LaMn3Ni2 (P6/mmm): theory against experiment

Volume. Calculations give 16.48 Å³/atom with r2SCAN. In the lab it is 17.10 Å³/atom (diffraction).